Calculated properties

orthorhombic CsAuMgTe2 [Cmme, #67] was studied in DFT-HSE06, where its theoretical smallest valence-to-conduction band gap at the same k-point equals 3.183 eV. hexagonal FrInTe2 [P6_3/mmc, #194] was studied in DFT-r2SCAN, where its theoretical band gap equals 0.79 eV. cubic Zr3AlC [Pm-3m, #221] was studied in LAK, where its ΔHf equals -0.60 eV per atom. monoclinic K2CaZrS4 [P2/m, #10] was studied in DFT-HSE06 (remark: without LO-TO splitting), where its ω_max(Γ) equals 312 cm^-1. Within DFT-PBEsol, BeTe [Fm-3m] is found to have a near-Fermi-level density of states (DOS, window half-width ≈ 0.2 eV) of 0.317 states/eV per atom, an avg. Fermi velocity vF of 7.041 10⁵ m/s and a total energy per atom referenced to the zinc-blende (B3) structure of 446.8 meV/atom. Within rVV10, monoclinic As3PTe6 [Pm, #6] (remark: doubtful: the cell and its end members may not have kept one structure) is found to have an E_mix (ref. As2Te3 and P2Te3, both R-3m) of -4.857 meV/atom. Within DFT-HSE06, wurtzite InP (-1.6% uniaxial strain along [11-20]) is found to have a theoretical smallest valence-to-conduction band gap at the same k-point of 1.388 eV, an E(ε) − E(0) of 2.004 meV/atom and a uniaxial stress (tension positive) of -1.567 GPa. As measured, InP (P63mc) has a band gap of 1.42 eV (nanostructure, 300 K, photoluminescence). Within LDA+U, rhombohedral NiSnO3 [R-3, #148] (-2.25% uniaxial strain along [11-20]) is found to have a largest atomic spin magnetic moment of 1.773 μ_B. rhombohedral KNbO3 [R3m, #160] (+2.4% biaxial strain in the (11-20) plane) was studied in DFT-r2SCAN, where its minimum optical phonon frequency ω_min at the Γ point (imaginary modes negative) equals 161.4 cm^-1, its average lattice thermal conductivity at 300 K equals 7.764 W m⁻¹ K⁻¹, its κL (⊥ c, 300 K) equals 8.195 W m⁻¹ K⁻¹, its κL,c(300 K) equals 6.901 W m⁻¹ K⁻¹ and its orientation-averaged phonon thermal conductivity at 300 K for isotopically pure material equals 7.802 W m⁻¹ K⁻¹. Measurements on unstrained KNbO3 (orthorhombic, Amm2) find a thermal conductivity of 4 W/(m K). Within DFT (LDA), orthorhombic NbPt [Pmma, #51] is found to have a ΔHf of -0.65 eV per atom. Within PBEsol+DMFT, orthorhombic TiNiGe [Pnma, #62] (-0.75% biaxial strain in the (001) plane) is found to have a long-time d-shell moment in the paramagnet (maximum over sites) of 0.075 μ_B, a largest equal-time local magnetic moment of any d shell of 1.627 μ_B and a quasiparticle mass renormalisation of 1.221. Within DFT (LDA), monoclinic In2SiBi2 [C2/m, #12] (remark: doubtful: it includes the strain energy of another functional's geometry) is found to have a ΔHf of 0.22 eV per atom. Within DFT-r2SCAN, tetragonal ZrV2B2 [I4/mmm, #139] is found to have a c-axis resistivity scaling figure of merit (ρ0λ) of 12.02 10⁻¹⁶ Ω m². trigonal SrBeSbH [P3m1, #156] was studied in PET-OMAD-S (machine-learned potential), where its modulus of rigidity (Hill average) equals 37.43 GPa, its Hill-averaged Young's modulus equals 89.86 GPa, its single-crystal elastic constant C11 equals 114.9 GPa, its single-crystal elastic constant C12 equals 26.69 GPa, its single-crystal elastic constant C13 equals 25.25 GPa and its single-crystal elastic constant C33 equals 74.58 GPa. hexagonal KPbSb [P6_3mc, #186] was studied in MGGAC, where its theoretical band gap equals 0.78 eV. Within DFT-PBEsol, CrCu3 [Pm-3m] (remark: not the ground state) is found to have a near-Fermi-level density of states (DOS, window half-width ≈ 0.2 eV) of 0.626 states/eV per atom, an avg. Fermi velocity vF of 3.896 10⁵ m/s, a spin polarisation near the Fermi level of -0.47 % and a largest atomic spin magnetic moment of 3.340 μ_B.